{"formula": "H4Pb2CuO4Cl2", "sg": "P4mm", "observed": "volume = 14.63 Å³/atom (diffraction)", "xc": "SevenNet-l3i5 (machine-learned potential)", "volume per atom [A^3/atom]": 15}
{"formula": "triclinic C12H12N2O2", "sg": "P-1", "case": "external pressure of 3 GPa", "xc": "r2SCAN+D3(BJ)", "volume per atom [A^3/atom]": 8}
{"formula": "tetragonal Ba2 Cr1 O6 U1", "sg": "P4/mmm", "case": "P4/mmm ordering, 33% unlike pairs", "xc": "PBEsol", "volume per atom [A^3/atom]": 14}
{"formula": "tetragonal Fe1 Pt3", "sg": "I4/mmm", "case": "biaxially strained by +0.75% in the (001) plane", "observed": "unstrained Fe1 Pt3 (Pm-3m): volume = 14.42 Å³/atom (diffraction)", "xc": "r2SCAN+rVV10", "volume per atom [A^3/atom]": 15}
{"formula": "hexagonal Ge1 Ru1", "sg": "P6/mmm", "xc": "HSEsol", "volume per atom [A^3/atom]": 16}
{"formula": "orthorhombic Bi1 Se4 Ta1", "sg": "Pnna", "xc": "SevenNet-l3i5 (machine-learned potential)", "volume per atom [A^3/atom]": 28}
{"formula": "cubic Ag7 Co1", "sg": "Fm-3m", "xc": "HSE06", "remark": "not the ground state", "volume per atom [A^3/atom]": 17}
{"formula": "Co4NiCu", "sg": "P3m1", "xc": "PBEsol", "volume per atom [A^3/atom]": 11}